{"compound": "Li4CaCdSi2", "space_group": "R-3m", "method": "DFT (PBEsol)", "calculated E_gap [eV]": 0.0}
{"compound": "GeBi2Te4", "system": "sheet", "method": "PW91", "calculated E_gap [eV]": 1.0}
{"compound": "PdCo", "space_group": "R-3m", "method": "r2SCAN meta-GGA", "remark": "not the ground state", "calculated E_gap [eV]": 0.0, "experiment": "Pd0.5Co0.5 (alloy): band gap 0 eV (metallic, no gap)"}
{"compound": "fluorite-type SiO2", "method": "TPSS", "calculated E_gap [eV]": 2.2, "experiment": "SiO2 (phase not stated): band gap 9.0 eV (300 K)"}
{"compound": "Sr2AgO4", "space_group": "I4/mmm", "system": "+1.5% strain along the [100] axis, no transverse cell relaxation", "method": "DFT (PBE)", "calculated E_gap [eV]": 0.0}
{"compound": "SrAg2Si2", "space_group": "I4/mmm", "system": "P = 4 GPa", "method": "LAK", "calculated E_gap [eV]": 0.0}
{"compound": "Sr2ZrTiO6", "space_group": "I4/m", "method": "PBEsol+U", "calculated E_gap [eV]": 2.9}
{"compound": "GeO2", "space_group": "I-4m2", "method": "DFT (PBE)", "calculated E_gap [eV]": 3.7, "experiment": "GeO2 (rutile, P42/mnm): band gap 4.68 eV (10 K, optical absorption)"}
{"compound": "CdO", "space_group": "Fm-3m", "system": "+1.6% uniaxial strain along [110]", "method": "DFT (PBE)", "calculated E_gap [eV]": 0.0, "experiment": "unstrained CdO (Fm-3m): optical gap 2.1 eV (mostly optical gaps, may exceed electronic gap)"}
{"compound": "ZnHgBr4", "system": "2D form, both in-plane lattice constants changed by +2.4%", "method": "DFT (PBEsol)", "calculated E_gap [eV]": 2.1}
{"compound": "Ru2Ge3", "space_group": "P-4c2", "system": "+0.75% equibiaxial strain in (001)", "method": "DFT-LDA", "calculated E_gap [eV]": 0.3, "experiment": "unstrained Ru2Ge3 (tetragonal high-temperature phase, P-4c2): band gap 0.34 eV (high-temperature phase, gap derived from resistivity, resistivity vs temperature)"}
{"compound": "β-Ga2Se3", "space_group": "Cc", "system": "-2.25% equibiaxial strain in (001)", "method": "HSE06@PBE", "calculated E_gap [eV]": 2.0, "experiment": "unstrained Ga2Se3 (β, Cc): band gap 1.98 eV (300 K, indirect, optical absorption)"}